First-principles data

According to r2SCAN, zircon-type GdCrO4 has an average volume per atom of 13.6 Å³/atom. Experiment gives it a volume of 13.66 Å³/atom (diffraction).

According to r2SCAN+U, scaled to measurement, Sr3Lu2Si3O12 (#230) has a Mn²⁺ emission energy (r2SCAN+U) of 1.79 eV.

At the r2SCAN level, K2Sr2NiAs2S2 (#63) shows a formation energy from the elements of -1.27 eV/atom.

According to r2SCAN, the (01-12) surface of TlAgO2 (R-3m) has a surface energy σ of 0.53 J/m2.

At the r2SCAN level, TcFe2Co (#225) (remark: the magnetic order is undecided) shows a maximum local moment m_max of 2.95 μ_B, a net magnetization of 0.00 T, a spin polarization ratio at the Fermi energy (absolute value) of 0.00 % and a ferromagnetic stabilization energy relative to the lowest competing magnetic order of -4 meV per magnetic atom.

At the r2SCAN level, Zn2VN3 (#36) shows a magnetic moment of 0.00 Bohr magnetons per atom.

At the r2SCAN+rVV10 level, C15 LaRu2 (Fd-3m) shows a volumetric mass density of 10.11 g cm⁻³, an atomization energy per atom of 5.94 eV/atom and a DOS at EF of 0.959 per eV per atom.

At the r2SCAN+rVV10 level, BiInS3 (#6) shows an average volume per atom of 25.3 Å³/atom.

According to r2SCAN, Pd5Tl3 (021) (#51) has a surface energy σ of 1.00 J/m2.

At the r2SCAN level, Au3Zn (I4/mmm) shows an average volume per atom of 16.7 Å³/atom. In the lab, Au3Zn (Cmce) shows a volume of 16.26 Å³/atom (diffraction).

At the r2SCAN level, InGaTeSe (#62) shows a calculated band gap of 1.18 eV.

According to G₀W₀@r2SCAN (with r2SCAN's spin-orbit coupling added), LiScHf4Zr15O39 (#1) has a minimum vertical band gap from one-shot GW with spin-orbit coupling of 2.66 eV.